First-principles data

wadeite (K$_{2}$ZrSi$_{3}$O$_{9}$), Al incorporated on the Si sublattice by r²SCAN with HSE06 band edges (remark: further charges may be stable) → number of unpaired spins in charge state 0 1, number of unpaired spins in charge state -1 0.00
LaGaOS2 (Pbcm), interstitial H, in the growth that favours it most by r²SCAN with HSE06 band edges → midgap formation energy 1.76 eV
rhombohedral Sr$_{2}$LaMg$_{9}$ (#166), (01$\bar{1}$2) surface, top layer 3 Mg, then Sr by r²SCAN → surface energy σ 0.68 J m-2
spinel ZnRh$_{2}$O$_{4}$, F incorporated on the O sublattice by r²SCAN with HSE06 band edges → (+/0) defect level above the top of the valence band 2.03 eV, (+/0) defect level below the bottom of the conduction band 0.87 eV, (0/-) defect level above the top of the valence band 2.53 eV, (0/-) defect level below the bottom of the conduction band 0.37 eV
orthorhombic MgGeN2 (Pna21), (010) surface, ending in N over MgGe, from the bulk band edges by r²SCAN → electron affinity (EA) 2.58 eV
ZrCrSi (Pnma), (001) surface, ending in Zr over Si by r²SCAN → outward displacement of the outermost Zr atoms relative to the slab centre -0.10 Å
HfZrO4 (P-1), interstitial Zr by r²SCAN with HSE06 band edges (remark: further charges may be stable) → (+/0) defect level above the top of the valence band 4.58 eV, (+/0) defect level below the bottom of the conduction band 0.80 eV
LaZnB5O10 (P21/c), (10-1) surface, ending in O over B (out of BO2), 2 O (out of BO2) and O, from the bulk band edges by HSE → ionization potential 8.56 eV
GaTi2V2Se8 (Imm2), (001) surface, ending in 2 Se over 2 Se and 2 Ti, from the bulk band edges by r²SCAN → electron affinity (EA) 5.12 eV
cerussite (PbCO3) (Pnma), interstitial H by HSE → (+/-) defect level above the top of the valence band 3.17 eV, (+/-) defect level below the bottom of the conduction band 1.46 eV
chalcopyrite CdGeP$_{2}$ by r²SCAN → cell volume per atom 22.5 A^3/atom [measured: volume = 22.15 Å³/atom (diffraction)]
RhSnS (P21/c), (010) surface, ending in SnS over Rh by r²SCAN → electron work function 4.68 eV
Sr2MnWO6 (010) (P21/c, No. 14), top layer O, then O, from the bulk band edges by r²SCAN+U → ionization potential 5.28 eV
tetragonal Ag$_{2}$MgGeS$_{4}$ (#82), S monovacancy, at the chemical potential limit most favorable to the defect by r²SCAN with HSE06 band edges (remark: further charges may be stable) → charge-state +2 formation energy (E$_{F}$ at the VB maximum) 0.37 eV, charge-state +1 formation energy (E$_{F}$ at the VB maximum) 1.36 eV, charge-state 0 formation energy (E$_{F}$ at the VB maximum) 1.83 eV
tetragonal ordered Mg$_{0.25}$Zn$_{0.75}$Se (#121), Zn self-interstitial by r²SCAN with HSE06 band edges (remark: further charges may be stable) → zero-phonon line energy E$_{ZPL}$ for capture of a hole by the defect with charge +1 2.15 eV, relaxation energy for hole capture in charge state +1 0.54 eV, average phonon energy for hole capture in charge state +1 24 meV, Huang–Rhys factor (lower bound) for hole capture in the +1 charge state 22.6, ΔE$_{b}$ (classical, nonradiative hole capture, q = +1) 1.19 eV, emission peak energy for radiative hole capture in charge state +1 1.61 eV
orthorhombic PbB$_{4}$O$_{7}$ (#31), Pb monovacancy, at the chemical potential limit most favorable to the defect by r²SCAN with HSE06 band edges → midgap formation energy -0.54 eV